Simulation summary

We ran PBE on rhombohedral IrCo$_3$Si$_4$ [R3] (+2% uniaxial strain along [0001]) and found that its theoretical energy gap is 0.00 eV. We ran SevenNet-0 (machine-learned potential) on tetragonal Ca$_2$PdO$_2$Cl$_2$ [I4/mmm] and found that its elastic modulus C$_{44}$ is 4.99 GPa and its Hill-averaged Poisson ratio is 0.385. We ran r²SCAN on trigonal HfWB [P3m1] (on the lattice of HfWC) and found that its elastic Debye temperature θ$_D$ is 290.9 K. We ran PBE on a sheet of InGaSSe (+4.8% uniaxial strain in its plane, at right angles to a shortest lattice vector) and found that its mean NN distance is 2.535 Å, its thickness t measured between outermost atomic centres is 4.973 Å, its shortest center-to-vertex distance in the S coordination polyhedron is 2.437 Å, its longest center-to-vertex distance in the S coordination polyhedron is 2.511 Å and its in-plane transverse strain is -1.012 %. We ran r²SCAN on ZnSbAsO [P4/nmm] (at 6 GPa) and found that its lattice parameter a is 3.831 Å, its lattice constant c is 8.707 Å, its volumetric mass density is 7.228 g/cm3, its mean NN distance is 2.374 Å, its shortest center-to-vertex distance in the O coordination polyhedron is 2.248 Å and its longest center-to-vertex distance in the O coordination polyhedron is 2.248 Å. We ran HSE06@PBE on monoclinic Na$_3$LiNb$_4$O$_{12}$ [C2] (-1.5% biaxial strain in the (001) plane) and found that its theoretical E$_g$ (direct) is 5.904 eV. When a nanosheet of WMoS$_6$ is calculated with PBEsol, the theoretical energy gap is 0.00 eV. We ran PBEsol on monoclinic HfVS$_4$ [P2$_1$/c] and found that its mean S-site bond distance (CN = 3) is 2.427 Å. When monoclinic Mo$_3$CrCN$_3$ [Pm] (at 3 GPa) is calculated with PBEsol, the lattice parameter a is 5.495 Å, the length of lattice vector b is 2.813 Å, the lattice constant c is 5.566 Å, the volumetric mass density is 8.711 g/cm3, the mean NN distance is 2.097 Å and the shortest center-to-vertex distance in the Mo coordination polyhedron is 2.090 Å. We ran GW (G0W0 from PBE) on rock-salt SrSe [Fm-3m] (at 1 GPa) and found that its theoretical energy gap is 3.52 eV. Experiment gives SrSe (NaCl type, Fm-3m) at ambient pressure a band gap of 3.81 eV (single crystal, 2 K, indirect, X conduction band to Gamma valence band). We ran RPBE on SiO2 [I-4] (remark: doubtful: it includes the strain energy of another functional's geometry) and found that its formation energy is -2.66 eV per atom. When SiO2 (P3121) is measured, the formation enthalpy is -910.9 kJ/mol (298 K, Kubaschewski thermochemical tables). We ran PBE+U on monoclinic Cr$_2$MnAl$_3$O$_9$ [P2$_1$] and found that its cell volume per atom is 10.6 Å3/atom. When VSnAs2Cl2 [P2/m] (at 0.5 GPa) is calculated with HSE06, the magnetic moment is 0.24 Bohr magnetons per atom. We ran PBEsol on MgZnSnO4 [Imma] (+2.4% biaxial strain in the (001) plane, other dimensions held) and found that its E(ε) − E(0) is 12.41 meV per atom and its average in-plane stress (tensile positive) is 7.277 GPa. When Ga3Sc2AlPN5 [P3] (+3% biaxial strain in the (11-20) plane) is calculated with MACE-MPA-0+D3(BJ) (machine-learned potential), the E(ε) − E(0) is 13.78 meV per atom and the average in-plane stress (tensile positive) is 5.538 GPa. We ran r2SCANh on AlTaO4 [P-4m2] (at 8 GPa) and found that its theoretical E$_g$ (direct) is 4.345 eV.